First-principles data

compound & space group & system & functional & result & experimental value \\
\hline
Bi2CaO6Pd & R3, No. 146 & - & PBEsol & second-order elastic constant C33 113.7 GPa; second-order elastic constant C44 51.94 GPa; polycrystalline Poisson's ratio ν (Hill average) 0.342; longitudinal sound velocity vl (polycrystalline) 4.381 km/s; transverse acoustic velocity vT in polycrystalline form 2.147 km/s; ΘD (elastic) 299.1 K & - \\
Dy2ScInO & P4/mmm & - & PBEsol & computed bandgap energy 0.00 eV & - \\
GeNi2PY & I4mm, No. 107 & - & PET-OMat-S (machine-learned potential) & second-order elastic constant C44 77.32 GPa; polycrystalline Poisson's ratio ν (Hill average) 0.294; longitudinal sound velocity vl (polycrystalline) 5.530 km/s; transverse acoustic velocity vT in polycrystalline form 2.988 km/s; ΘD (elastic) 401.8 K & - \\
ordered Hf0.5Ti1.5N & Imma, No. 74 & - & LDA & electronic DOS in a window of about ±0.4 eV centered on the Fermi energy 0.520 states/eV per atom & - \\
ordered Mg2Sn0.5Ge0.5O4 & F-43m, No. 216 & - & PBEsol & bulk modulus 158 GPa & - \\
I6SnSr2 & C2/m, No. 12 & - & r2SCAN50 & computed Eg (direct) 5.319 eV & - \\
Hf4InGa & C2/m & - & PBEsol & volume per atom 20.1 Å3/atom & - \\
germanium(IV) oxide (GeO2) & P1, No. 1 & - & optB88-vdW & computed bandgap energy 3.69 eV & GeO2 (rutile, P42/mnm): band gap = 4.68 eV (10 K, optical absorption) \\
AgCuGa2Ti2 & P-6m2, No. 187 & at 12 GPa & r2SCAN+SOC & electronic DOS in a window of about ±0.2 eV centered on the Fermi energy 0.762 states/eV per atom & - \\
CsLuSSe & R3m, No. 160 & - & PBEsol & enthalpy of formation -1.75 eV per atom & - \\
SrTe & P63/mmc & at 1.5 GPa & r2SCAN+D3(BJ) & computed bandgap energy 2.18 eV & SrTe (Fm-3m) at ambient pressure: smallest direct gap = 3.6 eV (optical spectroscopy) \\
L10 MnPt & - & (110)-plane biaxial strain: +2.25%, cell clamped out of plane & r2SCAN & mean nearest-neighbor separation 2.745 Å; shortest Pt–X distance (X in the first shell) 2.745 Å; longest Pt bond length in the first coordination shell 2.872 Å & - \\
ordered Ga0.4Al0.6N & I4/mmm, No. 139 & - & DD-r2SCANH & computed Eg (direct) 4.769 eV & Ga0.4Al0.6N (alloy, P63mc): band gap = 5.0 eV (film, 10 K, band-edge photoluminescence peak) \\
Cs2Sr2BiAs & P4mm & - & PBEsol+D3(BJ) & electron effective mass m* 0.19 m0 & - \\
BeMgP4Si2 & I-4, No. 82 & - & PET-OMAD-S (machine-learned potential) & second-order elastic constant C44 56.42 GPa; polycrystalline Poisson's ratio ν (Hill average) 0.279; longitudinal sound velocity vl (polycrystalline) 7.731 km/s; transverse acoustic velocity vT in polycrystalline form 4.278 km/s; ΘD (elastic) 535.7 K & - \\
rhenium diboride (ReB2) & R-3m, No. 166 & (10-10) biaxial strain, ε = +1.6% & HSE06 & volume per atom 9.0 Å3/atom & unstrained ReB2 (P63/mmc): volume = 9.08 Å³/atom (diffraction) \\